| compound | space group | system | theory | result | experimental value |
|---|---|---|---|---|---|
| dichromium pentafluoride | C2/c | - | LDA+U | largest local magnetic moment (spin contribution) 3.002 μ_B | ordered moment 3.59 μB (for Cr, the larger of two sites', assigned to Cr²⁺, at 2 K, by neutron diffraction, on a powder) |
| α-sodium azide | - | P = 6 GPa | rev-vdW-DF2 | volume 11.8 Å3/atom | - |